First-principles data

Calculations on SnCo4U in F-43m with DFT (PBEsol) yield an a-axis lattice constant of 6.859 Å, a mass density of 12.20 g/cm³ and an average nearest-neighbor distance of 2.542 Å. With DFT (r2SCAN), we obtain for In12C2P3N in P1 (+2.4% biaxial strain in the (001) plane) an a-axis lattice constant of 6.504 Å, a unit-cell parameter b of 7.620 Å, a c lattice constant of 8.057 Å, a mass density of 6.596 g/cm³, an average nearest-neighbor distance of 2.467 Å and a minimum first-shell distance around N of 2.368 Å. Calculations on AuMn3N in P-4m2 with DFT (PBEsol) yield an a-axis lattice constant of 3.916 Å, a c lattice constant of 3.804 Å, a mass density of 10.70 g/cm³ and an average nearest-neighbor distance of 2.081 Å. With hybrid DFT (HSE06), we obtain for Ti5Pt3Ni2Ge5 in C2 (at 15 GPa) an a-axis lattice constant of 12.64 Å, a unit-cell parameter b of 5.656 Å, a c lattice constant of 8.929 Å, a mass density of 9.542 g/cm³, an average nearest-neighbor distance of 2.408 Å and a minimum first-shell distance around Ni of 2.381 Å. Calculations on Al2In3Sb3As2 in Cm (+1% (001) biaxial strain) with hybrid DFT (HSE06) yield an a-axis lattice constant of 14.70 Å, a unit-cell parameter b of 4.429 Å, a c lattice constant of 10.68 Å, a mass density of 5.044 g/cm³, an average nearest-neighbor distance of 2.597 Å and a minimum first-shell distance around In of 2.662 Å. With DFT (r2SCAN), we obtain for Ti6CuTeSe in P-6 an a-axis lattice constant of 6.982 Å, a c lattice constant of 3.552 Å, a mass density of 6.172 g/cm³ and an average nearest-neighbor distance of 2.589 Å. Calculations on PtIrRuMo3 in Amm2 (at a pressure of 8 GPa) with DFT (r2SCAN) yield an a-axis lattice constant of 8.879 Å, a unit-cell parameter b of 2.737 Å, a c lattice constant of 14.33 Å, a mass density of 14.81 g/cm³, an average nearest-neighbor distance of 2.706 Å and a minimum first-shell distance around Pt of 2.728 Å. Calculations on Cd6Zn4SeSTe8 in P1 (-1% (001) biaxial strain) with DFT (r2SCAN) yield an a-axis lattice constant of 7.576 Å, a unit-cell parameter b of 8.768 Å, a c lattice constant of 10.04 Å, a mass density of 5.639 g/cm³, an average nearest-neighbor distance of 2.598 Å and a minimum first-shell distance around S of 2.343 Å. Calculations on VNb15 in Cmmm with DFT (r2SCAN) yield an a-axis lattice constant of 6.581 Å, a unit-cell parameter b of 9.263 Å, a c lattice constant of 9.291 Å, a mass density of 8.470 g/cm³, an average nearest-neighbor distance of 2.816 Å and a minimum first-shell distance around V of 2.791 Å. Calculations on VLuNO in P4/mmm (+1.5% (001) biaxial strain) with hybrid DFT (HSE06) yield an a-axis lattice constant of 3.302 Å, a c lattice constant of 4.460 Å, a mass density of 8.736 g/cm³, an average nearest-neighbor distance of 2.230 Å, a minimum first-shell distance around O of 2.230 Å and a longest O–neighbour distance in the first coordination sphere of 2.335 Å. With HSE06+D3, we obtain for C6H2Cl2O4 in P2_1/c (-2% (001) biaxial strain) an a-axis lattice constant of 7.473 Å, a unit-cell parameter b of 5.336 Å, a c lattice constant of 10.48 Å, a mass density of 1.978 g/cm³, an average nearest-neighbor distance of 1.255 Å and a minimum first-shell distance around C of 1.225 Å. Experimentally, C6H2Cl2O4 (P21/c) has a = 7.534 Å (single crystal, 100 K, single-crystal X-ray diffraction, on the paper's own axes). With DFT (r2SCAN), we obtain for TiTaSi4 in P2/c (-1.5% (100) biaxial strain) an a-axis lattice constant of 4.785 Å, a unit-cell parameter b of 8.168 Å, a c lattice constant of 4.843 Å, a mass density of 6.812 g/cm³, an average nearest-neighbor distance of 2.515 Å and a minimum first-shell distance around Ta of 2.558 Å. Calculations on InSc2Se in R-3m (ε_[11-20] = +1.5%, uniaxial) with DFT (r2SCAN) yield an a-axis lattice constant of 3.697 Å, a c lattice constant of 22.70 Å, a mass density of 5.210 g/cm³, an average nearest-neighbor distance of 2.778 Å, a minimum first-shell distance around In of 3.029 Å and a longest In–neighbour distance in the first coordination sphere of 3.033 Å. Calculations on Ag4Au in I4/m with DFT (r2SCAN) yield an a-axis lattice constant of 6.478 Å, a c lattice constant of 4.129 Å, a mass density of 12.04 g/cm³ and an average nearest-neighbor distance of 2.893 Å. With DFT (r2SCAN), we obtain for In4BAs3Sb2 in Cm (+1% (001) biaxial strain) an a-axis lattice constant of 14.28 Å, a unit-cell parameter b of 4.273 Å, a c lattice constant of 10.41 Å, a mass density of 5.620 g/cm³, an average nearest-neighbor distance of 2.480 Å and a minimum first-shell distance around Sb of 2.322 Å. Calculations on LaTaO4 in I41/a (at 5 GPa) with DFT (r2SCAN) yield an a-axis lattice constant of 5.356 Å, a c lattice constant of 11.36 Å, a mass density of 7.822 g/cm³, an average nearest-neighbor distance of 1.972 Å, a minimum first-shell distance around La of 2.469 Å and a longest La–neighbour distance in the first coordination sphere of 2.473 Å. With hybrid DFT (HSE06), we obtain for BiMgBaF in P4/nmm an a-axis lattice constant of 4.646 Å, a c lattice constant of 9.980 Å, a mass density of 6.006 g/cm³ and an average nearest-neighbor distance of 2.816 Å. Measurements on it find a = 4.636, c = 9.86 Å (LaOAgS-type (1111) tetragonal, 293 K, powder XRD). With DFT (PBEsol), we obtain for L12 Co3Pt an a-axis lattice constant of 3.605 Å, a mass density of 13.18 g/cm³, an average nearest-neighbor distance of 2.549 Å, a minimum first-shell distance around Pt of 2.549 Å and a longest Pt–neighbour distance in the first coordination sphere of 2.549 Å. In experiments on Co3Pt (Pm-3m), a = 3.664 Å. Calculations on CrB-type vanadium monoboride in Cmcm with DFT (r2SCAN) yield an a-axis lattice constant of 3.033 Å, a unit-cell parameter b of 8.011 Å, a c lattice constant of 2.959 Å, a mass density of 5.703 g/cm³, an average nearest-neighbor distance of 2.007 Å and a minimum first-shell distance around B of 1.789 Å. Experimentally, VB (Cmcm) has a = 3.06, b = 8.048, c = 2.972 Å (on the paper's own axes) and a density of 5.6 g/cm³ (orthorhombic, theoretical density). Calculations on MgZnO2 in Pm with DFT (r2SCAN) yield an a-axis lattice constant of 5.156 Å, a unit-cell parameter b of 6.505 Å, a c lattice constant of 5.639 Å, a mass density of 4.273 g/cm³, an average nearest-neighbor distance of 1.966 Å and a conventional unit-cell parameter β of 90.02 °. Calculations on Cu3Fe2Ge in P6_3/mmc with DFT (PBEsol) yield an a-axis lattice constant of 4.718 Å, a c lattice constant of 7.593 Å, a mass density of 8.510 g/cm³ and an average nearest-neighbor distance of 2.447 Å. With hybrid DFT (HSE06), we obtain for Li5HF4 in R-3m (+4.5% (0001) biaxial strain) an a-axis lattice constant of 2.960 Å, a c lattice constant of 34.30 Å, a mass density of 2.137 g/cm³, an average nearest-neighbor distance of 2.054 Å, a minimum first-shell distance around Li of 2.050 Å and a longest Li–neighbour distance in the first coordination sphere of 2.073 Å. With DFT (PBEsol), we obtain for GaHgLa in P6_3/mmc an a-axis lattice constant of 4.674 Å, a c lattice constant of 7.744 Å, a mass density of 9.274 g/cm³ and an average nearest-neighbor distance of 2.906 Å. With rev-vdW-DF2, we obtain for WSeTe in P1 an a-axis lattice constant of 6.776 Å, a unit-cell parameter b of 6.994 Å, a c lattice constant of 7.642 Å, a mass density of 8.990 g/cm³ and an average nearest-neighbor distance of 2.625 Å. Calculations on Ta7V in Pmmm (+1.6% biaxial strain in the (100) plane) with DFT (r2SCAN) yield an a-axis lattice constant of 3.209 Å, a unit-cell parameter b of 4.720 Å, a c lattice constant of 9.395 Å, a mass density of 15.38 g/cm³, an average nearest-neighbor distance of 2.802 Å and a minimum first-shell distance around V of 2.741 Å. With DFT (r2SCAN), we obtain for CoIr2Nb in Cmcm an a-axis lattice constant of 5.457 Å, a unit-cell parameter b of 9.369 Å, a c lattice constant of 4.359 Å, a mass density of 15.98 g/cm³, an average nearest-neighbor distance of 2.647 Å and a minimum Ir–neighbor distance d_min of 2.639 Å. Calculations on W3S2Se2Te2 in P3m1 (at a pressure of 1.5 GPa) with HSE06+D3 yield an a-axis lattice constant of 3.279 Å, a c lattice constant of 19.90 Å, a mass density of 9.218 g/cm³, an average nearest-neighbor distance of 2.503 Å, a minimum first-shell distance around W of 2.402 Å and a longest W–neighbour distance in the first coordination sphere of 2.685 Å. With DFT (PBEsol), we obtain for CaZnIn in C2/m an a-axis lattice constant of 10.85 Å, a unit-cell parameter b of 4.603 Å, a c lattice constant of 7.365 Å, a mass density of 5.289 g/cm³, an average nearest-neighbor distance of 2.815 Å and a conventional unit-cell parameter β of 131.2 °. Calculations on In2Sc2P3F3 in C2 (ε_[010] = -1.5%, uniaxial) with hybrid DFT (HSE06) yield an a-axis lattice constant of 11.74 Å, a unit-cell parameter b of 5.831 Å, a c lattice constant of 6.937 Å, a mass density of 3.807 g/cm³, an average nearest-neighbor distance of 2.259 Å and a minimum first-shell distance around P of 2.438 Å. With DFT (r2SCAN), we obtain for Hf3Ta2WN6 in P3m1 (+1.5% uniaxial strain along [11-20]) an a-axis lattice constant of 3.008 Å, a c lattice constant of 16.73 Å, a mass density of 14.62 g/cm³, an average nearest-neighbor distance of 2.194 Å, a minimum first-shell distance around N of 2.165 Å and a longest N–neighbour distance in the first coordination sphere of 2.337 Å. Calculations on C32H30O8S2 in P-1 (at a pressure of 0.5 GPa) with rVV10 yield an a-axis lattice constant of 4.961 Å, a unit-cell parameter b of 10.32 Å, a c lattice constant of 13.26 Å, a mass density of 1.523 g/cm³, an average nearest-neighbor distance of 1.164 Å and a minimum first-shell distance around C of 1.086 Å. As measured, C32H30O8S2 (P-1) has a = 5.055, b = 10.551, c = 13.479 Å (single crystal, 100 K, single-crystal X-ray diffraction, on the paper's own axes). With DFT (PBEsol), we obtain for CePt in Cmcm (+1.2% uniaxial strain along [100]) an a-axis lattice constant of 3.834 Å, a unit-cell parameter b of 10.90 Å, a c lattice constant of 4.308 Å, a mass density of 12.36 g/cm³, an average nearest-neighbor distance of 2.921 Å and a minimum first-shell distance around Pt of 2.921 Å. As measured, CePt (Cmcm) has a = 3.884, b = 10.845, c = 4.516 Å (diffraction, on the paper's own axes).